r2SCAN predicts that IrRuCuAl (F-43m, #216) has a formation energy of -0.27 eV/atom.

rVV10 predicts that YLu2F3Br6 (C2/m, #12) (remark: doubtful) has a harmonic mean of the directional hole effective masses of 1.652 m₀.

r2SCAN gives LiCuS (P-6m2) a cell volume per atom of 15.5 Å^3/atom.

BEEF-vdW gives AuZn5 (P-62m, #189) a DOS near E_F (about ±0.2 eV) of 0.247 states/eV per atom.

LDA gives Hg2Zn2Se3Te (P-4m2, #115) a cell volume per atom of 26.0 Å^3/atom.

r2SCAN predicts that Pb5S2Se2Te (R3m, #160) (remark: without LO-TO splitting) has an ω_max(Γ) of 221 1/cm.

r2SCAN gives Ta2VRh (P4/mmm) (remark: without LO-TO splitting) an ω_max(Γ) of 286 1/cm.

r2SCAN gives Cd3HgSb4As4 (R3m, #160) a bulk modulus K of 32 GPa.

WC gives moissanite-6H (SiC) (+1.6% biaxial strain in the (0001) plane) a cell volume per atom of 10.7 Å^3/atom. Experimentally, unstrained SiC (6-layer polytype, P63mc) has a volume of 10.36 Å³/atom (diffraction).

GFN1-xTB (tight binding) gives Al4P2AsSb (I-4, #82) (remark: without LO-TO splitting) an ω_max(Γ) of 415 1/cm.

r2SCAN+SOC gives YPd2AgGa2 (P-3m1, #164) a DOS near E_F (about ±0.2 eV) of 0.413 states/eV per atom.

AM05 gives Pb3SnTe4 (C2/m) (remark: without LO-TO splitting) an ω_max(Γ) of 107 1/cm. Measurements on Sn0.25Pb0.75Te (alloy, Fm-3m) find a highest zone-centre phonon of 35.7 cm⁻¹ (film, 300 K, infrared reflectivity).

PET-OMat-S (machine-learned potential) gives ZnPt2In (Pmm2) (remark: without LO-TO splitting) an ω_max(Γ) of 182 1/cm.

LDA predicts that Li2MgSnSe4 (I-4, #82) has a formation energy of -0.93 eV/atom.

r2SCAN gives AgCuAsO4 (I-4, #82) (+1.5% shear strain between [100] and [001]) an average nearest-neighbor distance ⟨d_NN⟩ of 1.830 Å.

HSE06+BSE predicts that FrKI2 (R-3m, #166) has a BSE refractive index at 589 nm of 1.942.